[PBE0] SiSe2 in P21/c, Nb substituting for Si (site 2 of 2), 1 in 8: computed widest gap near the Fermi level = 2.311 eV, computed gap between filled and empty levels = 2.311 eV, net spin moment of the cell = 1 μB, largest spin moment on one atom = 0.767 μB [measured: undoped SiSe2 (phase not stated): band gap 2.4 eV]
[HSE06] zirconium tin oxide Zr3SnO8 in P-43m, Hf_Zr center, 1 out of 12: computed widest gap near the Fermi level = 5.723 eV, computed gap between filled and empty levels = 5.723 eV
[PBEsol] Ga2AlAs3 in R3: computed widest gap near the Fermi level = 0.652 eV, computed gap between filled and empty levels = 0.652 eV
[r2SCAN+rVV10] AsNbO4 in P-1: computed widest gap near the Fermi level = 2.953 eV, computed gap between filled and empty levels = 2.953 eV
[DD-RSH-CAM] strontium calcium chromium oxide SrCaCr2O8 in I-4m2, V_O× center (site 2 of 2), 36 atoms per supercell: computed widest gap near the Fermi level = 4.769 eV, computed gap between filled and empty levels = 4.769 eV, net spin moment of the cell = 2 μB, largest spin moment on one atom = 1.650 μB
[DD-r2SCANH] lithium lanthanum iron oxide LiLa2FeO6 in R-3, Re_Fe center, 1 out of 4 (remark: not the ground state; doubtful): computed widest gap near the Fermi level = 1.075 eV, computed gap between filled and empty levels = 1.075 eV
[r²SCAN] barium indium oxide BaIn2O4 in P21/m, Ga_In center (site 1 of 2), 1 out of 8: computed widest gap near the Fermi level = 2.771 eV, computed gap between filled and empty levels = 2.771 eV [measured: undoped BaIn2O4 (monoclinic, P21/c): band gap 2.8 eV (powder, diffuse reflectance)]
[HISS] copper fluoride CuF3, two-dimensional crystal: computed widest gap near the Fermi level = 4.604 eV, computed gap between filled and empty levels = 4.604 eV, largest spin moment on one atom = 1.336 μB
[mBEEF] MgO in P3m1, H substituting for O (site 4 of 6), 1 in 24: computed widest gap near the Fermi level = 4.538 eV, computed gap between filled and empty levels = 0.000 eV [measured: undoped MgO (magnesia, Fm-3m): band gap 7.8 eV]
[HSE06] Al2As3In2P in P3m1, As_In× center (site 2 of 2), 32 atoms per supercell: computed widest gap near the Fermi level = 0.674 eV, computed gap between filled and empty levels = 0.674 eV
[HSE06] bismuth indium manganese oxide BiInMn2O6 in R3, As_Bi center, 1 out of 4: computed widest gap near the Fermi level = 1.640 eV, computed gap between filled and empty levels = 1.640 eV, net spin moment of the cell = 32 μB, largest spin moment on one atom = 4.318 μB
[r²SCAN] bismuth indium telluride BiIn3Te6, V_In× center (5-fold site) in a sheet, 40 atoms per supercell (remark: doubtful: the cells may differ in a second way, such as a distortion that only some of them made, so their differences needn't come from the stated change): computed widest gap near the Fermi level = 0.717 eV
[HSE06] cadmium zinc selenide Cd2Zn3Se5 in Cm, Fe_Zn center (site 1 of 2), 1 out of 9: computed widest gap near the Fermi level = 1.872 eV, computed gap between filled and empty levels = 1.872 eV, net spin moment of the cell = 4 μB, largest spin moment on one atom = 3.559 μB
[TM] zinc telluride ZnTe in P6422: computed widest gap near the Fermi level = 0.896 eV, computed gap between filled and empty levels = 0.896 eV [measured: ZnTe (phase not stated): band gap 2.26 eV (300 K, direct; zincblende and wurtzite not distinguished)]
[HSE06] FO2Ta in Imma, V_Ta× center, 32 atoms per supercell: computed widest gap near the Fermi level = 2.483 eV, computed gap between filled and empty levels = 0.033 eV, net spin moment of the cell = 3 μB, largest spin moment on one atom = 0.642 μB [measured: undoped FO2Ta (Pm-3m): optical gap 4.1 eV (powder, diffuse reflectance)]
[PBEsol] LiNbO2 in P63/mmc, Co substituting for Nb, 5.56% Co: computed widest gap near the Fermi level = 0.807 eV, computed gap between filled and empty levels = 0.080 eV
[PBEsol+D3(BJ)] rubidium mercury oxide Rb2HgO2 in I4/mmm, Ga_Hg center, 1 out of 9: computed widest gap near the Fermi level = 1.444 eV, computed gap between filled and empty levels = 0.090 eV
[DD-RSH-CAM] B3N6NaSr4 in Im-3m, B_N× center, 28 atoms per supercell: computed widest gap near the Fermi level = 2.793 eV, computed gap between filled and empty levels = 2.793 eV, net spin moment of the cell = 2 μB, largest spin moment on one atom = 0.322 μB
[SCAN+rVV10] AtLa3O4 in P4/mmm: computed widest gap near the Fermi level = 3.253 eV, computed gap between filled and empty levels = 3.253 eV
[CAM-B3LYP+SOC] Mo3Se2Te6W in Cm (remark: doubtful: the k-mesh, or the interpolation on it, may be too coarse): computed widest gap near the Fermi level = 2.147 eV, computed gap between filled and empty levels = 2.147 eV
[mBEEF] manganese bismuth telluride MnBi2Te4 in P-1 (remark: not the ground state): computed widest gap near the Fermi level = 0.371 eV, computed gap between filled and empty levels = 0.371 eV [measured: MnBi2Te4 (R-3m): band gap 0.17 eV (single crystal, 30 K, infrared interband onset)]
[HSE06] Bi3AsS6 in Cmc21, Te substituting for S (next to 1 As and 3 Bi), 1 in 24: computed widest gap near the Fermi level = 1.864 eV, computed gap between filled and empty levels = 1.864 eV
[r²SCAN] Ba2S4Si in P21/m, V_Si× center, 28 atoms per supercell: computed widest gap near the Fermi level = 1.939 eV, computed gap between filled and empty levels = 1.939 eV
[HSE06] Sn7Si5 in Pm: computed widest gap near the Fermi level = 0.589 eV, computed gap between filled and empty levels = 0.589 eV
[HSE06] AsGa4P3 in Cc: computed widest gap near the Fermi level = 1.970 eV, computed gap between filled and empty levels = 1.970 eV [measured: GaP0.75As0.25 (alloy, F-43m): band gap 2.12 eV (300 K, indirect, single-crystal epitaxial film, optical measurement)]
[r²SCAN] BeP2 in P41212, Mg substituting for Be, 1 in 16: computed widest gap near the Fermi level = 1.258 eV, computed gap between filled and empty levels = 1.258 eV
[HSE06] SrZnC2O6 in R-3, S substituting for O, 2.38% S: computed widest gap near the Fermi level = 5.195 eV, computed gap between filled and empty levels = 5.195 eV
[rev-vdW-DF2] magnesium lead tin sulfide MgPb3Sn2S6 in P3m1, Ge_Pb center (site 1 of 3), 1 out of 9: computed widest gap near the Fermi level = 0.297 eV, computed gap between filled and empty levels = 0.297 eV
[HSE06] HgFeC4N4S4 in I-4, B substituting for C, 25% B: computed widest gap near the Fermi level = 2.348 eV, computed gap between filled and empty levels = 2.348 eV, net spin moment of the cell = 5 μB, largest spin moment on one atom = 4.022 μB
[mTASK] cadmium zinc selenide CdZn3Se4 in R3m, Zn_Cd× center, 32 atoms per supercell: computed widest gap near the Fermi level = 2.597 eV, computed gap between filled and empty levels = 2.597 eV [measured: CdZn3Se4 (alloy, F-43m): band gap 2.46 eV (film, 15 K, photoluminescence)]
[PBEsol] GeHfO3 in R3m, Ag_Ge center, 1 out of 7: computed widest gap near the Fermi level = 3.022 eV, computed gap between filled and empty levels = 0.000 eV
[DD-PBE0] Cd2SSe4Zn3 in C2, Se_S× center, 40 atoms per supercell: computed widest gap near the Fermi level = 2.114 eV, computed gap between filled and empty levels = 2.114 eV